crystal; symmetry; case; method; V/N [Å³/atom]; experimental value
trigonal PtHfSSe3; P3m1; +4.5% isotropic strain within the (0001) plane; HSE06+D3; 24.0; -
trigonal MoSiGe; P3_212; pressure: 6 GPa; GGA-PBEsol; 13.6; -
trigonal Mg2BaPAs; P3m1; -; r²SCAN; 26.0; -
monoclinic Sn2Hg2As3Sb; C2; -; MACE-MPA-0 (machine-learned potential); 30.9; -
RuPtNi2Ge2; P4mm; -; GGA-PBEsol; 13.1; -
rhombohedral Zn3Mg2S4Te; R3m; -0.75% isotropic strain within the (0001) plane; GGA-PBEsol; 22.0; -
trigonal InAl3As3Bi; P3m1; -; DFT-LDA; 26.0; -
YNiIn2; Cmcm; -; r²SCAN; 20.6; volume = 20.52 Å³/atom (diffraction)
CuPt-ordered GaAs0.5Sb0.5; R3m; -; PET-OMat-S (machine-learned potential); 26.9; -
NaGaS2; P-3m1; -; r²SCAN; 18.5; -
monoclinic Zn3PbTeSe3; Pm; -; BEEF-vdW; 28.8; -
Ti4Fe; I4/m; +0.8% biaxial strain in the (001) plane; r²SCAN; 15.5; -
tetragonal In2Pt2CdMg; P-4m2; -2% isotropic strain within the (001) plane; HSEsol; 20.8; -
monoclinic Al2CdZnAs2O2; P2_1; -; PBEsol0; 17.1; -
β-cristobalite silica; I-42d; ε_[110] = -1%, uniaxial; non-SCC DFTB (tight binding); 13.9; unstrained SiO2 (P3221): volume = 12.57 Å³/atom (diffraction)
Ru2Al3; I4/mmm; -; HSE; 13.4; -